| Crystal | Symmetry | Case | expt. | Functional | Remark | Result |
|---|---|---|---|---|---|---|
| Cu2BeBr4 | I-42m | (100) surface, 11.2 Å thick layer | - | HSE06 | - | theoretical Eg^dir 3.916 eV |
| CdMgSSe | Cm | - | - | HSE06 | - | theoretical Eg^dir 2.599 eV; directional harmonic mean hole mass ⟨1/mh*⟩⁻¹ 0.629 m_e |
| Tl2Na3Br5 | C2/m | - | - | r2SCAN | - | theoretical Eg^dir 3.920 eV |
| Cs2GeCl5Br | I4mm | (100) surface, 7.3 Å thick layer | - | LDA | - | theoretical Eg^dir 2.144 eV |
| Ba2MgF6 | I4/mmm | - | - | HSE06 | - | theoretical Eg^dir 9.109 eV |
| cubic ZrCaF6 | Fm-3m | - | - | HSE03 | - | theoretical Eg^dir 9.014 eV |
| NbLi2O3 | C2/m | (010) surface, 4.4 Å thick layer | - | r2SCAN | - | theoretical Eg^dir 2.866 eV |
| wolframite-type MgMoO4 | P2/c | (010) surface, 17.1 Å film | bulk MgMoO4 (C2/m): band gap = 4.97 eV (single crystal, optical absorption edge) | WC | - | theoretical Eg^dir 2.737 eV |
| RbPS3 | Immm | (110) surface, 16.1 Å film | - | HSE06 | - | theoretical Eg^dir 3.046 eV |
| ZnTe | R-3m | - | ZnTe (F-43m): band gap = 2.26 eV (298 K); ZnTe (zincblende, F-43m): hole mass = 0.65 m_e | HISS | - | theoretical Eg^dir 1.911 eV; directional harmonic mean hole mass ⟨1/mh*⟩⁻¹ 0.326 m_e |
| ZnCaBaAs2 | Cmc21 | - | - | GLLB-SC | - | theoretical Eg^dir 1.413 eV |
| PtCs2F4Cl2 | I4/mmm | (100) surface, 13.9 Å thick layer | - | HSE06 | - | theoretical Eg^dir 3.702 eV |
| Al2GaAsSb2 | Cm | (010) surface, 6.4 Å thick layer | - | r2SCAN | - | theoretical Eg^dir 0.718 eV |
| AlGaInP3 | Cmc21 | (110) surface, 7.7 Å thick layer | - | HSE06 | - | theoretical Eg^dir 2.733 eV |
| In3PAs2 | Imm2 | - | In3PAs2 (alloy, F-43m): band gap = 0.7 eV (0 K, transmission edge and photoluminescence) | HSE06 | - | theoretical Eg^dir 0.687 eV |
| WCaO4 | I41/amd | (100) surface, 7.4 Å thick layer | - | HSE06 | - | theoretical Eg^dir 6.274 eV |
| AgMgRbTe2 | - | (100) surface slab, roughly 9 Å in thickness, outermost Te sites occupied by S | - | N12-SX | - | theoretical Eg^dir 1.990 eV |
| alpha-RuP4 | P21/c | (010) surface, 4.7 Å thick layer | bulk RuP4 (r, CdP4 type, P21/c): band gap = 0.38 eV (powder, 300 to 500 K, thermal gap, twice the resistivity activation energy, resistivity vs temperature) | HSE06 | - | theoretical Eg^dir 1.006 eV |
| InTa2Se2S2 | Imm2 | (100) surface, 6.8 Å thick layer | - | r2SCAN | doubtful: the gap is so narrow that the bands may be crossed or inverted | theoretical Eg^dir 0.055 eV |
| Ti2HfGeO8 | Immm | (010) surface, 9.7 Å thick layer | - | HISS | - | theoretical Eg^dir 3.842 eV |
| Tl2Se3 | C2/c | (010) surface, 9.4 Å film | - | PBEsol | - | theoretical Eg^dir 0.788 eV |
| PbTi2O5 | Pmmn | (100) surface, 3.7 Å film | - | HSE12s | - | theoretical Eg^dir 5.296 eV |
| alpha-V2O5 | - | (100) surface, 5.3 Å thick layer | bulk V2O5 (Pmmn): smallest direct gap = 2.3 eV (powder, diffuse reflectance) | r2SCAN+D3(BJ)-ATM | - | theoretical Eg^dir 2.801 eV |
| ZrHfN2O | I4mm | (100) surface, 8.0 Å thick layer | - | r2SCAN | - | theoretical Eg^dir 3.210 eV |
| PbO | P63mc | freestanding sheet, 4 ML | bulk PbO (P4/nmm): smallest direct gap = 2.84 eV (300 K, optical absorption) | vdW-DF-cx | - | theoretical Eg^dir 1.750 eV |
| CsO3 | P21/c | (100) surface, 11.6 Å thick layer | - | PBEsol | - | theoretical Eg^dir 0.300 eV |
| ZnSrBaP2 | Cmc21 | (100) surface, 6.4 Å thick layer | - | HSE06 | - | theoretical Eg^dir 1.721 eV |
| Sr3BeN2O | P4/mmm | (110) surface, 5.3 Å film | - | HISS | - | theoretical Eg^dir 2.054 eV |
| Cd3HgS3Se | Cm | (010) surface, 6.3 Å film | - | r2SCAN | - | theoretical Eg^dir 2.089 eV |
| Al2In2AsSb3 | P1 | (010) surface, 8.8 Å thick layer | - | r2SCAN | - | theoretical Eg^dir 1.467 eV |
| ZnInScSe3 | Cmcm | (110) surface, 7.5 Å thick layer | - | HISS | - | theoretical Eg^dir 2.994 eV |
| Cd5SSe2Te2 | Cm | (010) surface, 8.8 Å thick layer | - | r2SCAN | - | theoretical Eg^dir 1.813 eV |